Calculated properties

According to r²SCAN+rVV10, NaZnP (R3m) has a formation energy per atom of -0.41 eV atom⁻¹.
At the DFT (PBE) level, NaSbF6 (Fm-3m) shows a formation energy per atom of -2.50 eV atom⁻¹. When it is measured, the formation enthalpy is -2060 kJ/mol, or -2.669 eV/atom (298 K).
According to DFT (r2SCAN), RbBr2Cl (P4/mmm) has a formation energy per atom of -1.10 eV atom⁻¹.
At the r²SCAN+U level, MnGe2F6 (Ibam) shows a formation energy per atom of -2.44 eV atom⁻¹.
At the DFT (PBEsol) level, KFe2Se2 (I4/mmm) shows a formation energy per atom of -0.49 eV atom⁻¹.
According to r²SCAN+U, K3CoO2(O2) (Pmma) has a formation energy per atom of -1.19 eV atom⁻¹.
At the DFT (r2SCAN) level, Li2Ni4TiO8 (P-1) shows a formation energy per atom of -1.80 eV atom⁻¹.
According to DFT (r2SCAN), MgRhPb (Pnma) has a formation energy per atom of -0.26 eV atom⁻¹.
At the rev-vdW-DF2 level, CuSnF3 (R3m) shows a formation energy per atom of -1.77 eV atom⁻¹.
According to DFT (r2SCAN), Hf3Ag4Sn4 (P-43m) has a formation energy per atom of -0.01 eV atom⁻¹.
At the r²SCAN+rVV10 level, CoMnS2 (P-4m2) shows a formation energy per atom of -0.78 eV atom⁻¹.
At the DFT (PBE) level, sodium bifluoride (I-4m2) (ISPIN = 1) shows a formation energy per atom of -2.19 eV atom⁻¹. Experimentally, NaHF2 (R-3m) has a formation enthalpy of -920.5 kJ/mol (298.15 K, evaluated thermochemical table).